compound & symmetry & case & method & remark & result & measured \\
\hline
La3Ag3Si2Ge & P-6 & +0.5% biaxial strain in the (0001) plane & PET-OMAD-S (machine-learned potential) & - & E_strained − E_unstrained 0.309 meV/atom; average in-plane stress (tensile positive) 0.451 GPa & - \\
CoNi3Ge2Si2 & Pm & +0.5% uniaxial strain along [001] & r2SCAN & - & density of states N(E) averaged over approximately EF ± 0.2 eV 0.285 states/eV per atom & - \\
H4CoO2Cl2 & Immm, orthorhombic & - & HSEsol & - & net magnetic moment μ 0.33 Bohr magnetons per atom & H4CoO2Cl2 (C2/m): saturation moment per atom = 0.3333 μB (in a saturating field, 4 K, magnetization) \\
TiVO4 & C2/c, monoclinic & - & revPBE & doubtful: it includes the strain energy of another functional's geometry & formation energy -2.60 eV/atom & - \\
Mg4TiSiO8 & P3m1, trigonal & - & SevenNet-l3i5 (machine-learned potential) & - & B0 105 GPa & - \\
HfIn3N4 & Pm-3m, cubic & at the lattice parameters of HfTi3N4 & PBEsol & - & calculated bandgap energy 0.00 eV & - \\
Sn2ZnO3 & C2/m, monoclinic & biaxially strained by +2% in the (001) plane & HSE06@PBE & - & calculated lowest direct bandgap 2.411 eV & - \\
MoRu9 & P-6m2, hexagonal & - & r2SCAN & - & lattice constant a 2.715 Å; c-axis length 21.46 Å; density 12.19 g/cm³; average nearest-neighbor distance 2.647 Å & - \\
YVCoAu & Amm2 & - & PBE & - & density of states N(E) averaged over approximately EF ± 0.2 eV 0.711 states/eV per atom; average Fermi velocity 2.303 10⁵ m/s & - \\
B4N3P & P-6m2 & - & LDA & - & volume 10.0 A^3/atom & - \\
Pd3Bi2AlI2 & I-4m2, tetragonal & under an applied pressure of 3 GPa & PBE+D3(BJ) & - & density of states N(E) averaged over approximately EF ± 0.2 eV 0.352 states/eV per atom & - \\
CuSbTe2 & Pnma, orthorhombic & - & RPBE+D3 & doubtful: the gap is so narrow that the bands may be inverted & me* 0.33 m₀ & - \\
AlCo2 & Fd-3m, cubic & - & PBE & - & net magnetic moment μ 0.80 Bohr magnetons per atom & - \\
MgCd2HgTe4 & Cm, monoclinic & +2.4% uniaxial deformation along [001] & PBEsol & - & volume 34.1 A^3/atom & - \\
MgZnO2 & R3m, rhombohedral & - & r2SCAN+rVV10 & doubtful: it includes the strain energy of another functional's geometry & formation energy -2.30 eV/atom & - \\
Sn2GeSiO8 & Pm, monoclinic & biaxially strained by -1.5% in the (001) plane & PBEsol & - & hole effective mass (harmonic mean over directions) 1.784 m₀; E_strained − E_unstrained 4.564 meV/atom; average in-plane stress (tensile positive) -4.485 GPa & - \\